Calculations on Zn4TeSSe2 [P1] with PET-OMat-S (machine-learned potential) yield a V/N of 24 Å³ per atom.

Calculations on SnGe [Amm2] (-1.5% uniaxial strain along [100]) with DFT (LDA) (remark: doubtful) yield a strain energy of 1.639 meV per atom.

Calculations on InAl2P3 [C2/m] (at 0.5 GPa) with DFT-PBEsol yield a V/N of 22 Å³ per atom.

Calculations on Mg2SiO4 [P-3m1] with DFT-PBEsol (remark: without LO-TO splitting) yield a top zone-centre optical mode of 962 1/cm. When Mg2SiO4 (spinel, Fd-3m) is measured, the highest zone-centre phonon is 837 cm⁻¹ (powder, micro-Raman).

With r2SCAN+SOC, we obtain for LuTi3C3 [Cc] a DOS near EF (about ±0.4 eV) of 0.557 states/eV per atom.

With DFT-r2SCAN, we obtain for WMoIrCu [Pmm2] (at 20 GPa) a DOS near EF (about ±0.2 eV) of 0.598 states/eV per atom and a Fermi velocity averaged over the Fermi surface of 4.534 10⁵ m/s.

Calculations on CrCo7 [P4/mmm] with DFT-PBEsol (remark: doubtful) yield a DOS near EF (about ±0.2 eV) of 1.226 states/eV per atom, a near-EF spin polarization of -56.14 % and a largest local magnetic moment (spin contribution) of 1.681 μ_B.

With HSEsol, we obtain for MgMnO2 [P2_1/m] (+0.75% shear strain between [100] and [010]) a total magnetic moment per atom of 0.0 μB/atom.

With DFT-PBEsol, we obtain for VMo5N3 [P3m1] a K0 of 316 GPa.

Calculations on Ge4SiC3 [Pmm2] with rev-vdW-DF2 (remark: doubtful: the gap is so narrow that the bands may be inverted) yield a conduction-band effective mass of 0.25 mₑ.

With rSCAN, we obtain for SnZrO3 [P4mm] (-1% uniaxial strain along [110]) a V/N of 14 Å³ per atom.

With PET-OMat-S (machine-learned potential), we obtain for Sr2Au6Sn [C2/m] a ΔHf of -0.6 eV/atom.

With DFT-HSE06, we obtain for TlCu2InCl6 [R-3] a V/N of 29 Å³ per atom.

Calculations on VSn4Te10 [P-3m1] with HSE06+D3(BJ) yield a calculated Eg of 0.0 eV.

Calculations on C10H6Te2 [P-1] (-1.2% biaxial strain in the (001) plane) with rVV10 yield a conduction-band effective mass of 1.51 mₑ.

Calculations on C12H16Cl2AuN4O8 [P-1] with rVV10 yield a DOS near EF (about ±0.4 eV) of 0.066 states/eV per atom, a Hill shear modulus of 5.73 GPa, a Hill-averaged Young's modulus of 15.58 GPa and a Poisson's ratio from the Hill-averaged bulk and shear moduli of 0.358.

Calculations on CaMnO2 [P4/mmm] (spins up-down-up-down) with DFT-PBEsol yield a total magnetic moment per atom of 0.0 μB/atom.

With DFT-r2SCAN, we obtain for Hf2FeCo6 [C2/m] (+2% biaxial strain in the (010) plane) a DOS near EF (about ±0.2 eV) of 0.902 states/eV per atom, a near-EF spin polarization of -51.98 % and a largest local magnetic moment (spin contribution) of 2.543 μ_B.

With DFT-HSE06, we obtain for Mn2Pt10AsP [I4/mmm] (spins alternating (101) planes) a V/N of 15 Å³ per atom.

With BLYP, we obtain for BaTl2MoWO8 [R3m] (remark: doubtful) a conduction-band effective mass of 2.57 mₑ.

Calculations on Sc4Se3Te3 [R-3m] (+0.75% biaxial strain in the (0001) plane) with rev-vdW-DF2 yield a V/N of 27 Å³ per atom.

With DFT-r2SCAN, we obtain for Ti6C2O [P4_2/mnm] a calculated Eg of 0.0 eV.

With DFT-PBEsol, we obtain for ScNiO3 [Pnma] (spins alternating (110) planes) a V/N of 9 Å³ per atom.

With DFT-HSE06, we obtain for LaLu5Ru4Ni2 [I4/mmm] a calculated Eg of 0.0 eV.